Calculated properties

MgGeSSe (R3m) was studied in PET-MAD-S 1.6 (machine-learned potential), where its average volume per atom equals 21 Å³ per atom. the lanthanum barium niobium oxide LaBa2NbO6 (No. 123) was studied in GGA-PBEsol, where its average volume per atom equals 16 Å³ per atom. As measured, LaBa2NbO6 (C2/m) has a volume of 16.10 Å³/atom (diffraction). Within LDA, the barium ruthenium niobium oxide Ba2RuNbO6 (No. 123) (biaxial ε∥ = +3%, (110) plane) is found to have an average volume per atom of 13 Å³ per atom. zincblende tin monocarbide was studied in MS2, where its average volume per atom equals 16 Å³ per atom. Within vdW-DF, LaNiInGa (Cmmm) is found to have an average volume per atom of 23 Å³ per atom. Within SevenNet-0+D3(BJ) (machine-learned potential), Al2AsSbO8 (No. 16) is found to have an average volume per atom of 15 Å³ per atom. the tantalum niobium oxide TaNbO5 (No. 31) was studied in PET-MAD-S 1.6 (machine-learned potential), where its average volume per atom equals 14 Å³ per atom. Within GGA-PBEsol, CuMnOS (No. 6) is found to have an average volume per atom of 13 Å³ per atom.